Crystal	Space group	measured	Method	Remark	Formation energy per atom [eV atom⁻¹]
orthorhombic La₄In₅O₁₃	Pbam	-	HSE06	doubtful: it includes the strain energy of another functional's geometry	-2.4
cubic WRhCoCu	F4̄3m	-	LDA	doubtful: it includes the strain energy of another functional's geometry	0.1
CaV2O4	Pnma	-	optB88-vdW	doubtful: it includes the strain energy of another functional's geometry	-2.9
AlNb3	Immm	AlNb3 (Pm-3n): formation enthalpy -77 kJ/mol (powder, 298 K, Knudsen effusion vapour pressure)	MACE-MPA-0 (machine-learned potential)	-	-0.1
orthorhombic Zr₂Co₂Ni	Immm	-	TM	doubtful: it includes the strain energy of another functional's geometry	-0.3
tetragonal Y₂TiIr₃	P4/mmm	-	PET-MAD-S 1.6 (machine-learned potential)	-	-0.9
Cs2PtIClBr2	Pm	-	r²SCAN	-	-1.4
orthorhombic Sc₄GeSe₃	Cmmm	-	LDA	doubtful: it includes the strain energy of another functional's geometry	-1.6
trigonal ZrNb₂MoS₈	P3m1	-	LDA	doubtful: it includes the strain energy of another functional's geometry	-1.4
monoclinic GdRuGe₂	P2₁/m	-	MACE-MPA-0 (machine-learned potential)	-	-0.6
trigonal TlMgSbBr₆	P3̄1m	-	r²SCAN	-	-1.2
tetragonal Co₂AlCu	P4mm	-	PBEsol	-	-0.1
NbIr2Ru	Cmcm	-	MACE-MPA-0 (machine-learned potential)	-	-0.5
rhombohedral PuO	R3̄m	-	PBEsol	-	-2.8
trigonal GaAl₃NAs₃	P3m1	-	MS1	-	-0.4
cubic MnIr₂Ge	Fm3̄m	-	r²SCAN	-	-0.3
cubic TiWCo₆	Fm3̄m	-	LDA	-	-0.3
trigonal Pd₂AuTe₆	P3̄1m	-	HSE06	doubtful: it includes the strain energy of another functional's geometry	-0.3
hexagonal YNi₃Si₂	P6/mmm	-	RPA@r2SCAN	-	-0.7
Ba2Cu2AsSbF2	P4mm	-	r²SCAN	-	-1.9
cubic potassium astatide	F4̄3m	-	MS-B86bl	-	-1.5
β-MoB2	R-3m	MoB2 (hexagonal, P6/mmm): formation enthalpy -96.2 kJ/mol (298 K)	RPA@r2SCAN	-	-0.4
LiCu2F6	P321	-	PBEsol+D3(BJ)	doubtful: it includes the strain energy of another functional's geometry	-1.7
monoclinic Al₅N₃As₂	C2	-	r²SCAN	-	-0.9